crystal & space group & functional & remark & average volume per atom [Å^3/atom] & measured \\
\hline
HfN & P63/mmc & GGA-PBEsol & - & 11.3 & HfN (Fm-3m): volume 11.53 Å³/atom (diffraction) \\
Pt4CoNiCu8 intermetallic & P2/m, No. 10 & GGA-PBEsol & - & 12.6 & - \\
Hf6CN & P312, No. 149 & rMS-RPBEl & - & 17.7 & - \\
LaScO3 (lanthanum scandium oxide) & R3c, No. 161 & r²SCAN & - & 13.4 & LaScO3 (Pnma): volume 13.31 Å³/atom (diffraction) \\
FrLi2P (francium lithium phosphide) & Pmmn, No. 59 & PET-MAD-S 1.6 (machine-learned potential) & - & 25.7 & - \\
Sc2BiSbO8 & Immm, No. 71 & GGA-PBEsol & - & 12.3 & - \\
Zr2Si (zirconium silicide) & P-62m, No. 189 & PET-OMAD-S (machine-learned potential) & - & 19.2 & Zr2Si (I4/mcm): volume 19.29 Å³/atom (diffraction) \\
Ga2Al10As3P5Sb4 & Cm, No. 8 & PET-MAD-S 1.6 (machine-learned potential) & - & 23.9 & - \\
ZrTi2Sn2Se10 & C2/m & r2SCAN+D3(BJ) & - & 24.6 & - \\
Pd2CuSn & Fm-3m & GGA-PBEsol & - & 15.1 & - \\
GaAl4As2Sb3 & I-4m2, No. 119 & r²SCAN & - & 26.7 & - \\
InAl5P2Bi3As & P1, No. 1 & MACE-MPA-0 (machine-learned potential) & - & 27.6 & - \\
Pt2Au2Cu3 intermetallic & P-1, No. 2 & EAM (force field) & - & 14.0 & - \\
PtPdV6SiGe3 & Pm, No. 6 & r²SCAN & - & 13.9 & - \\
Cu2HgSnS4 & I-42m & r²SCAN & - & 21.3 & - \\
La2Au4Zn2AlGa & C222, No. 21 & MACE-MPA-0 (machine-learned potential) & - & 21.4 & - \\
TmAgSe2 (thulium silver selenide) & P212121, No. 19 & PET-OMat-S (machine-learned potential) & - & 24.5 & - \\
La2YScO6 & P-6m2 & MACE-MPA-0+D3(BJ) (machine-learned potential) & - & 19.7 & - \\
HfZrTiNi4As4 & Pm, No. 6 & GGA-PBEsol & - & 15.1 & - \\
SbTeSe & P-1, No. 2 & PET-OMAD-S+D3(BJ) (machine-learned potential) & doubtful & 26.4 & - \\
LiSrP (lithium strontium phosphide) & Pnma, No. 62 & PET-OMAD-S (machine-learned potential) & - & 21.0 & - \\
ZrRhAu intermetallic & I4mm, No. 107 & PET-OMAD-S (machine-learned potential) & - & 17.1 & - \\
Gd3Pd3CdSn2 & Amm2 & HSE & - & 22.2 & - \\
La4PtPd3 intermetallic & Pmm2, No. 25 & GGA-PBEsol & - & 24.5 & - \\
SiGeS2 & Cm, No. 8 & HSE06+D3(BJ) & - & 22.2 & - \\
GeSiO4 & P-421m, No. 113 & rigid-ion Morse (force field) & - & 8.9 & - \\
LaLu2AlO6 & Pmn21 & HSE & - & 13.3 & - \\
Ag4Al7 intermetallic & C2/m, No. 12 & GGA-PBEsol & - & 16.2 & - \\
honeycomb Li2IrO3 & - & GGA-PBEsol & - & 8.9 & - \\
Pd2Ge2S4TeSe & Cm, No. 8 & rev-vdW-DF2 & - & 23.4 & - \\
In5NP2Sb2 & R3m, No. 160 & r²SCAN & - & 27.1 & - \\
Ba2Au2SnAs (barium gold tin arsenide) & P-6m2, No. 187 & r²SCAN & - & 29.9 & - \\